At the r²SCAN level, triclinic intermetallic Ni<sub>3</sub>Pt<sub>2</sub> in #2 shows an elastic shear modulus of 86 GPa and a Young's modulus E of 227 GPa.

According to HSE, orthorhombic silicon nitride imide in #36 has a computed VBM–CBM gap of 6.7 eV.

According to band alignment in G0W0 (on r2SCAN's bands), a (110) slab of cubic indium aluminum arsenide In<sub>7</sub>AlAs<sub>8</sub> in #216 has a quasiparticle ionisation energy (IE) from G_0W_0 of 5.70 eV, a G0W0 electron affinity of 5.01 eV, a conduction-band margin for H₂ generation at pH 7 from one-shot GW of -0.98 eV, an E(O2/H2O) − E<sub>VBM</sub> (G0W0, pH 7) of 0.45 eV and a lower of the G0W0 driving forces for HER and OER on the most stable facet at pH 7 of -0.98 eV.

At the r2SCANh level, orthorhombic barium gallium oxide Ba<sub>5</sub>Ga<sub>6</sub>O<sub>14</sub> in #36 shows a computed VBM–CBM gap of 4.4 eV.

At the r2SCAN+rVV10 level, monoclinic Gd(SH)S in #14 shows a V/N of 20 A^3/atom.

At the RPBE level, a (100) slab of cubic Hf<sub>4</sub>BN<sub>3</sub> in #221 shows a N adsorption energy (RPBE) of -0.59 eV.

According to HSE, orthorhombic strontium lead nitride Sr<sub>7</sub>Pb<sub>3</sub>N<sub>2</sub> in #65 has a computed VBM–CBM gap of 0.0 eV.

At the r²SCAN level, tetragonal hafnium tantalum nitride HfTaN in #129 shows a V/N of 14 A^3/atom.

Measurements on Ba2LaBiO6 (C2/m) find a band gap of 1.6 eV (optical absorption). At the r²SCAN level, Ba2LaBiO6 in C2/m shows a computed VBM–CBM gap of 2.6 eV.

According to r²SCAN, the (101) surface of Ba3SrAg4 in Pm has a γ<sub>surf</sub> of 0.5 J m⁻².

At the HSE level, hexagonal lanthanum beryllium aluminum sulfide La<sub>3</sub>BeAlS<sub>7</sub> in #173 shows a computed VBM–CBM gap of 3.0 eV.

At the r2SCAN+rVV10, with faces that a learned potential relaxed and DFT didn't level, Ag3Au2 in C2/m shows an E<sub>f</sub> (5 nm NP, from slabs relaxed by MLIP, not DFT) of 0.118 eV/atom.

According to r²SCAN, Ba2AgInO4 in P4/mmm has an elastic shear modulus of 27 GPa and a Young's modulus E of 75 GPa.

According to r²SCAN, orthorhombic calcium magnesium oxide in #59 has a V/N of 12 A^3/atom.

According to HSE, trigonal Ba<sub>3</sub>P<sub>6</sub>O<sub>6</sub>N<sub>8</sub> in #147 has a computed lowest direct bandgap of 6.19 eV.

At the r²SCAN level, triclinic lithium palladium silicide LiPd<sub>72</sub>Si<sub>23</sub> in #1 shows an E<sub>form</sub> of -0.6 eV/atom.

According to RPBE, the (2-1-13) surface of Mg8Au6Al in R-3 has a DFT-RPBE OH adsorption energy of -0.77 eV.

At the r²SCAN level, hexagonal tantalum manganese germanide TaMnGe in #189 shows a ρ of 11.40 g/cm3, an E<sub>hull</sub> (compound itself excluded from the hull) of -35 meV atom⁻¹, a cohesion energy of 5.36 eV/atom and a Fermi-level density of states of 0.40 per eV per atom.

According to a search for hops corrected in HSE06 (with a learned potential, which alone relaxed some or all structures), HfGeO4 in I41/a has a HSE06 hydrogen interstitial migration energy for three-dimensional diffusion of 0.534 eV.

According to r²SCAN, Mg15RuSi16O48 in Cm has a V/N of 8 A^3/atom.

According to r²SCAN, G-phase Hf<sub>6</sub>Co<sub>16</sub>Si<sub>7</sub> has an elastic shear modulus of 128 GPa and a Young's modulus E of 319 GPa.

According to r2SCAN+rVV10, a (11-1) slab of monoclinic Y<sub>6</sub>GaTe<sub>3</sub>S<sub>2</sub> in #12 has a work function of 2.4 eV.

According to the study of a defect (r2SCAN+rVV10, against HSE06's band edges), interstitial H in stannite Cu2ZnSiTe4 in I-42m has a defect formation energy for a midgap Fermi level, minimized over the allowed atomic chemical potentials of 1.58 eV.

According to r²SCAN, triclinic Mg<sub>3</sub>Al<sub>4</sub>Rh(HPO<sub>4</sub>)<sub>4</sub>(PO<sub>4</sub>)<sub>4</sub>·8H<sub>2</sub>O in #1 has an elastic shear modulus of 30 GPa and a Young's modulus E of 72 GPa.

According to HSE, Ga4SnSb2Te in I-42m has a HSE06 hole complexity factor of 1.8, a hole mass m<sub>h</sub> along the lowest-mass direction with the HSE06 hybrid functional of 0.33 m0, a HSE06 hole effective mass along the heaviest direction of 0.33 m0, a minimum vertical separation between the two highest valence bands near the VBM (HSE06) of 0.00 eV, an assured hole complexity factor calculated with the HSE06 hybrid functional of 1.8 and an assured HSE06 hole DOS effective mass of 0.48 m0.

According to the study of adsorption in HSE06+D4 (starting from r2SCAN's structures), a (0001) slab of rhombohedral palladium thallium selenide Pd<sub>3</sub>Tl<sub>2</sub>Se<sub>2</sub> in #166 has an energy of adsorption of OH from the D4-corrected HSE06 hybrid functional of 0.91 eV and an oxygen adsorption energy minus OH adsorption energy from HSE06 with the D4 dispersion correction of 1.37 eV.

According to a learned potential, on slabs that it relaxed and DFT didn't, monoclinic intermetallic Hf<sub>3</sub>CuGa<sub>3</sub> in #12 has a Wulff-averaged surface energy from slabs optimized by a machine learning interatomic potential without DFT relaxation of 2.05 J m⁻², a Wulff area fraction of the main facet family from slabs relaxed with a machine-learning potential but not with DFT of 18.2 %, a Wulff shape flatness (MLIP-relaxed slabs, no DFT relaxation) of 1.02, an elongation of the Wulff construction from slabs optimized with a machine learning interatomic potential but not with DFT of 1.05 and a sphericity of the equilibrium crystal shape from slabs relaxed with a machine-learning potential rather than DFT of 0.96.

At the r²SCAN level, VRu4Si3 in Im-3m shows a computed VBM–CBM gap of 0.0 eV.

In experiments on MgO (Fm-3m), the band gap is 7.8 eV (rock-salt, approximate). According to PBE0, magnesium oxide has a computed VBM–CBM gap of 7.3 eV.

At the r2SCAN+rVV10 level, a (111) slab of monoclinic silver magnesium indium selenide AgMgInSe<sub>3</sub> in #8 shows a γ<sub>surf</sub> of 0.6 J m⁻².

According to r2SCAN+rVV10, the (102) surface of CuHg2AlS4 in I-4 has a γ<sub>surf</sub> of 0.6 J m⁻².

At the r2SCAN+U level, Ca2Ni3O8 in C2/m (face: (1 0 0)) shows a weighted surface energy γ̄ (Wulff shape) of 1.23 J m⁻², an area fraction of the dominant facet family in the Wulff shape of 37 %, a flatness of the equilibrium crystal shape of 1.19, an elongation of the crystal's equilibrium form of 1.135, a sphericity Ψ of the equilibrium particle shape of 0.92 and a ΔE<sub>f</sub> (5 nm particle) of -1.480 eV/atom.